Simulation summary

We ran DFT (PBE) on the (001) MoSi2-type AlAu2 surface (I4/mmm, #139) (8.8 Å slab) and found that its mean density of states in a window of roughly ±0.2 eV centred on EF is 0.311 states/eV per atom.
We ran DFT (PBE) on the (11-20) Mn2SbBi surface (P-6m2, #187) (4.2 Å slab) and found that its total magnetic moment per atom is 1.62 μ_B/atom.
When VTiSi4 (Amm2, #38) is calculated with MACE-MPA-0 (machine-learned potential) (remark: without LO-TO splitting), the highest phonon wavenumber at q = 0 (without LO–TO splitting) is 418 cm⁻¹.
We ran HSE06@PBE on a sheet of As4P3Br3 (Cm) (2 layers) (remark: doubtful) and found that its IP is 5.55 eV.
When Mg4SeSTe2 (Pm) is calculated with rSCAN, the electron effective mass m* is 0.23 m₀.
We ran PET-OMAD-S (machine-learned potential) on the (11-20) In4NAs3 surface (R3m, #160) (10.2 Å slab) and found that its surface energy per unit area is 0.32 J/m^2.
When the (010) ordered Ga0.8Al0.2As surface (Cm, #8) (6.1 Å slab) is calculated with DFT (PBE), the IP is 5.10 eV.
When a (001)-oriented film of IrBa2O4 (~13 Å thick, indexed on the ordered crystal's axes) is calculated with revPBE, the mean density of states in a window of roughly ±0.2 eV centred on EF is 0.527 states/eV per atom.
We ran r2SCAN+D3(BJ) on VMoS4 (P-3m1, #164) and found that its mean density of states in a window of roughly ±0.4 eV centred on EF is 0.149 states/eV per atom, its spin polarization near EF is -34.18 % and its maximum spin magnetic moment on a single atom is 0.841 μ_B.
When Si4Ge3C (P-43m, #215) is calculated with DFT (PBEsol), the formation energy is 0.22 eV per atom.
We ran EAM (force field) on Ag3Co (Pm-3m, #221) and found that its Voigt–Reuss–Hill shear modulus is 46.60 GPa, its E_Hill is 124.5 GPa, its max. Γ phonon freq. (computed cell) is 200.4 cm⁻¹, its enthalpy of mixing ΔH_mix with respect to pure Fm-3m silver and Fm-3m cobalt is 133.6 meV atom⁻¹, its ν (Hill average) is 0.336 and its polycrystalline longitudinal elastic wave velocity vl is 4.305 km/s.
When a two-dimensional structure of SnZrS4 (P2/m, #10) (thickness 1 layer) is calculated with LDA (VWN) (remark: doubtful: the gap is so narrow that the bands may be crossed or inverted), the calculated lowest direct bandgap is 0.729 eV.
When P_Si (next to 4 Si) in ordered Ge0.25Si0.75 (P-4m2, #115) (1 in every 24 substituted) is calculated with DFT-LDA, the calculated largest Eg near the Fermi energy is 0.365 eV and the calculated energy gap between occupied and unoccupied states is 0.000 eV.
We ran DFT (PBEsol) on a two-dimensional structure of PtSnNbSe4S2 and found that its mixing energy relative to isostructural NbSnPtS6 and NbSnPtSe6 sheets is 3.161 meV atom⁻¹.
When S_W^{×} in a sheet of WS2 (tungsten disulphide) (36-atom supercell) is calculated with hybrid DFT (HSE06) (remark: doubtful), the calculated largest Eg near the Fermi energy is 0.874 eV.
When a two-dimensional structure of PtPdAsI (R3m, #160) (N = 2 layers) is calculated with PBE+D3(BJ) (remark: doubtful), the E_vac − EF is 4.69 eV.
We ran DFT (PBE) on ordered Ba0.75Sr0.25F2 (Pm-3m, #221) and found that its hole conductivity effective mass (directional harmonic mean) is 3.237 m₀.
We ran AM05 on the (001) facet of W2C (tungsten semicarbide) (Pbcn, #60) (7.8 Å slab) (remark: doubtful: it includes the strain energy of another functional's geometry) and found that its surface energy per unit area is 3.91 J/m^2.
We ran PBE+D3(BJ) on V_Te^{×} (site 1 of 2) in MoSTe (P-3m1, #164) (36-atom supercell) and found that its avg. 1NN radial relaxation around the defect (+ outward, − inward) is -0.083 Å and its maximum host-atom displacement is 0.097 Å.
When a sheet of Ge2SSe (Pmc21) (2 layers) is calculated with DFT-LDA (remark: doubtful: it includes the strain energy of another functional's geometry), the cleavage energy is 0.49 J/m^2.
When the (10-11) PtTe surface (R-3m, #166) (10.1 Å slab) is calculated with PW91, the E_vac − EF is 4.69 eV.
We ran PBEsol0 on V_Sb^{×} in PbSb2O6 (lead metaantimonate) (P-31m, #162) (27-atom supercell) and found that its calculated largest Eg near the Fermi energy is 1.516 eV and its calculated energy gap between occupied and unoccupied states is 0.000 eV. Experimentally, PbSb2O6 (P-31m) has an optical gap of 3.54 eV (taking the edge as indirect, at an unstated temperature, by diffuse reflectance, on a powder).
When the (100) MoNb surface (Cmmm, #65) (4.8 Å slab) is calculated with AM05, the mean density of states in a window of roughly ±0.2 eV centred on EF is 1.361 states/eV per atom.
When the (11-20) ordered Ga0.5Al1.5O3 surface (R-3, #148) (9.7 Å slab) is calculated with DFT (PBE), the IP is 7.35 eV.
We ran DFT (PBE) on TaSiC2 (P3m1, #156) and found that its mean density of states in a window of roughly ±0.4 eV centred on EF is 0.255 states/eV per atom.
We ran DFT (PBE) on the (100) surface of Ga4AlP5 (Imm2) (3.9 Å film) and found that its calculated bandgap is 2.01 eV.
When a two-dimensional structure of ordered InSe0.5S0.5 (P3m1, #156) (N = 3 layers) is calculated with PBE+D3(BJ), the cleavage energy is 0.30 J/m^2.
We ran PBE+D3(BJ) on a sheet of HfSSe (P3m1) (4 layers) and found that its cleavage energy is 0.43 J/m^2.
We ran DFT (PBEsol) on V_Al^{×} (next to 1 In and 3 Se) in a sheet of GaInAl2Se4 (vs. pure elements, 32 atoms/cell) (remark: doubtful: it includes the strain energy of another functional's geometry) and found that its ΔEf is 2.29 eV.
When Sn2GeSTe2 (P3m1, #156) is calculated with DFT (PBE), the lattice constant a is 4.288 Å and the length of lattice vector c is 10.91 Å.
We ran DFT (PBE) on the (100) InHg3 surface (Pmmn, #59) (5.7 Å slab) (remark: doubtful) and found that its mean density of states in a window of roughly ±0.2 eV centred on EF is 0.337 states/eV per atom.
When a sheet of As2O3 (Fdd2) (2 layers) is calculated with PBE+D2, the cleavage energy is 0.21 J/m^2.